According to PBEsol, Li3TlTe3 [Pm-3m] has a density of states within about 0.2 eV of the Fermi energy of 0.441 states/eV per atom.
At the PBE+D3(BJ) level, MoReSSe3 [P3m1] shows a density of states within about 0.2 eV of the Fermi energy of 0.576 states/eV per atom, a spin polarisation near the Fermi level of 5.80 % and a largest local spin magnetic moment μ_spin of 0.151 Bohr magnetons.
According to WC, TiCu [R-3m] has a density of states within about 0.2 eV of the Fermi energy of 1.230 states/eV per atom.
At the PBEsol level, PdAuAg6 [P4/mmm] shows a density of states within about 0.2 eV of the Fermi energy of 0.232 states/eV per atom.
At the LDA level, AuScNI [R3m] shows a density of states within about 0.2 eV of the Fermi energy of 0.040 states/eV per atom.
According to LDA, Pd3Au3Sn2 [Pmm2] ((001) in-plane biaxial strain of -2.4%, no out-of-plane cell relaxation) has a density of states within about 0.2 eV of the Fermi energy of 0.388 states/eV per atom.
According to MS2, AgCdSb [F-43m] has a density of states within about 0.2 eV of the Fermi energy of 0.295 states/eV per atom and an average Fermi velocity of 9.170 10⁵ m/s.
According to r2SCAN, ZrNi2 [Fd-3m] (at 6 GPa) has a density of states within about 0.2 eV of the Fermi energy of 0.925 states/eV per atom.
At the r2SCAN level, Na2TlBC2 [P-6m2] shows a density of states within about 0.2 eV of the Fermi energy of 0.239 states/eV per atom.
At the r2SCAN level, LaCu2Ge2 [I4/mmm] shows a density of states within about 0.2 eV of the Fermi energy of 0.277 states/eV per atom.
At the PBEsol level, AgPbN [P63mc] (on the lattice of AgSnN) (remark: doubtful) shows a density of states within about 0.2 eV of the Fermi energy of 0.102 states/eV per atom.
According to PBEsol, a sheet of SnSSe (on the lattice of WSSe) has a density of states within about 0.2 eV of the Fermi energy of 0.599 states/eV per atom.
According to LDA, mackinawite (FeS) (lattice parameters set to FeSe values) (remark: doubtful) has a density of states within about 0.2 eV of the Fermi energy of 0.510 states/eV per atom and an average Fermi velocity of 3.072 10⁵ m/s.
At the PBEsol level, shandite-type Ni3In2S2 (uniaxial [0001] strain of +3%, laterally clamped) shows a density of states within about 0.2 eV of the Fermi energy of 0.536 states/eV per atom.
At the LDA level, MnFe4Co3 [Pm] (uniaxial [001] strain of -1.5%, laterally clamped) shows a density of states within about 0.2 eV of the Fermi energy of 1.294 states/eV per atom, a spin polarisation near the Fermi level of -3.61 % and a largest local spin magnetic moment μ_spin of 2.375 Bohr magnetons.
At the PBE level, Ti2Mo2C3 [R3m] ((0001) in-plane biaxial strain of +2%, no out-of-plane cell relaxation) shows a density of states within about 0.2 eV of the Fermi energy of 0.593 states/eV per atom, a strain energy of 16.45 meV per atom and an average in-plane stress (tensile positive) of 10.68 GPa.
At the r2SCAN level, Fe2Pt2Ni3 [I4/mmm] shows a density of states within about 0.2 eV of the Fermi energy of 0.981 states/eV per atom, a spin polarisation near the Fermi level of -66.64 % and a largest local spin magnetic moment μ_spin of 3.082 Bohr magnetons.
At the LDA (VWN) level, MnFe3Ni4 [P2/m] (biaxially strained by +1.5% in the (001) plane) shows a density of states within about 0.2 eV of the Fermi energy of 1.031 states/eV per atom, a spin polarisation near the Fermi level of 14.12 % and a largest local spin magnetic moment μ_spin of 2.482 Bohr magnetons.
According to r2SCAN, HfZrCuAl [F-43m] has a density of states within about 0.2 eV of the Fermi energy of 1.584 states/eV per atom and an average Fermi velocity of 2.377 10⁵ m/s.
According to LDA, W2MoC2Si [Amm2] (shear strain of +4.5% between the [001] and [010] directions) has a density of states within about 0.2 eV of the Fermi energy of 0.419 states/eV per atom, a strain energy of 3.240 meV per atom and a τ of 2.115 GPa.
At the PBE level, GeGaSbS4 [I-4m2] shows a density of states within about 0.2 eV of the Fermi energy of 0.129 states/eV per atom.
At the LDA level, TaNb2CN2 [P-6m2] shows a density of states within about 0.2 eV of the Fermi energy of 0.406 states/eV per atom.
According to r2SCAN, IrAl2 [P4/mmm] has a density of states within about 0.2 eV of the Fermi energy of 0.265 states/eV per atom and an average Fermi velocity of 9.860 10⁵ m/s.
In the lab, unstrained LaCrGe3 (hexagonal BaNiO3-type, P63/mmc) shows an ordered moment of 1.22 μB (for Cr, neutron diffraction). According to LDA, LaCrGe3 [P63/mmc] (+1.5% biaxial strain in the (10-10) plane) has a density of states within about 0.2 eV of the Fermi energy of 0.392 states/eV per atom, a spin polarisation near the Fermi level of -50.75 % and a largest local spin magnetic moment μ_spin of 1.348 Bohr magnetons.
At the PBEsol level, AgCuAl3 [Cm] (uniaxially strained by +1.6% along [100]) shows a density of states within about 0.2 eV of the Fermi energy of 0.326 states/eV per atom, a strain energy of 0.731 meV per atom and a longitudinal stress in uniaxial tension (+) or compression (−) of 0.788 GPa.
At the revTPSS level, Ge3SiC2 [P3m1] (at 4 GPa) shows a density of states within about 0.2 eV of the Fermi energy of 0.215 states/eV per atom.
According to r2SCAN, HfSTe [P3m1] (uniaxially strained by -1% along [11-20]) has a density of states within about 0.2 eV of the Fermi energy of 0.176 states/eV per atom and an average Fermi velocity of 3.711 10⁵ m/s.
According to PBEsol, FeCoPdNi [Pmmm] has a density of states within about 0.2 eV of the Fermi energy of 0.727 states/eV per atom, an average Fermi velocity of 3.251 10⁵ m/s, a spin polarisation near the Fermi level of -61.28 % and a largest local spin magnetic moment μ_spin of 2.850 Bohr magnetons.
At the rev-vdW-DF2 level, NbTa3Si4 [Pmm2] (on the lattice of ZrTa3Si4) shows a density of states within about 0.2 eV of the Fermi energy of 0.402 states/eV per atom.
At the rSCAN level, LaFe2P2 [I4/mmm] (at 2.5 GPa) shows a density of states within about 0.2 eV of the Fermi energy of 0.683 states/eV per atom.
According to PBEsol, HfCo2 [Fd-3m] (-1% biaxial strain in the (001) plane) has a density of states within about 0.2 eV of the Fermi energy of 1.329 states/eV per atom, a spin polarisation near the Fermi level of -1.27 %, a largest local spin magnetic moment μ_spin of 0.271 Bohr magnetons, a strain energy of 3.012 meV per atom and an average in-plane stress (tensile positive) of -3.441 GPa.
According to PBEsol, HfNb2CN2 [Imm2] (-1.2% uniaxial strain along [010]) has a density of states within about 0.2 eV of the Fermi energy of 0.297 states/eV per atom, a strain energy of 3.343 meV per atom and a longitudinal stress in uniaxial tension (+) or compression (−) of -8.552 GPa.